Computed values

LDA run on 2H-silicon carbide, (11-20) plane strained biaxially by +2% finished: volume = 10.4 Å³/atom; vs observed: unstrained SiC (P63mc): volume 10.34 Å³/atom (diffraction)
LDA run on trigonal potassium fluorogermanate, -1.5% [0001] uniaxial strain finished: volume = 12.7 Å³/atom; vs observed: unstrained K2GeF6 (P-3m1): volume 14.13 Å³/atom (diffraction)
rigid-ion Morse (force field) run on ZnMgO2 (Pmc2_1), +2% [100] uniaxial strain finished: volume = 11.9 Å³/atom
PBE run on LuYO3 (P3m1), (0001) plane strained biaxially by -3% finished: volume = 13.1 Å³/atom
PET-OMAD-S+D3(BJ) (machine-learned potential) run on Ga2InAs3 (P3m1) finished: volume = 23.8 Å³/atom
PBE+D3(BJ) run on CaFCl (P6_3/mmc), (11-20) plane strained biaxially by +2% finished: volume = 18.6 Å³/atom; vs observed: unstrained CaFCl (P4/nmm): volume 17.23 Å³/atom (diffraction)
r2SCAN run on CdMg4S3Se2 (R3m) finished: volume = 24.6 Å³/atom
LDA run on Hg3CdTe4 (P-43m) finished: volume = 33.6 Å³/atom
revPBE run on Pb3Ti2SnO9 (P4/mmm) finished: volume = 13.3 Å³/atom
rev-vdW-DF2 run on Cd4SSe3 (P2/m), at 6 gigapascals finished: volume = 20.9 Å³/atom
PET-MAD-S 1.6 (machine-learned potential) run on Al8Cu4Lu (I4/mmm), (001) plane strained biaxially by +0.5% finished: volume = 14.8 Å³/atom
SevenNet-l3i5 (machine-learned potential) run on rock-salt CsCl (Fm-3m) finished: volume = 44.9 Å³/atom; vs observed: volume 43.24 Å³/atom (diffraction)
PBE run on ZnLaPO (P4/nmm), (100) plane strained biaxially by +0.5% finished: volume = 18.5 Å³/atom
PBE run on LiNaAs2F12 (R-3m) finished: volume = 15.5 Å³/atom
PW91 run on wurtzite BAs (P63mc) finished: volume = 13.9 Å³/atom; vs observed: BAs (F-43m): volume 13.63 Å³/atom (diffraction)
LDA run on Ga5N2As3 (I-4m2) finished: volume = 17.1 Å³/atom
PET-MAD-S 1.6 (machine-learned potential) run on Ga2InP3 (Cm), +2.25% [100] uniaxial strain finished: volume = 22.2 Å³/atom
LDA+U run on bütschliite CaK2C2O6 finished: volume = 12.8 Å³/atom; vs observed: volume 13.83 Å³/atom (diffraction)
PET-OMat-S (machine-learned potential) run on Cu6InBi (Pmm2) finished: volume = 15.3 Å³/atom
PBEsol run on Zr2Ni (I4/mcm), at 2 GPa finished: volume = 17.4 Å³/atom; vs observed: Zr2Ni (I4/mcm) at ambient pressure: volume 18.32 Å³/atom (diffraction)
PBEsol run on potassium tetrasilicate (P-1) finished: volume = 16.1 Å³/atom; vs observed: K2Si4O9 (P63/m): volume 12.00 Å³/atom (diffraction)
PBEsol run on Ga4Sb3P (P-43m), (001) plane strained biaxially by +0.5% finished: volume = 26.2 Å³/atom
PBE+D2 run on TiSiC2 (P3m1), (0001) plane strained biaxially by +1.5% finished: volume = 11.8 Å³/atom
GFN1-xTB (tight binding) run on gallium(III) nitride, (0001) plane strained biaxially by +0.75% finished: volume = 13.1 Å³/atom; vs observed: unstrained GaN (P63mc): volume 11.52 Å³/atom (diffraction)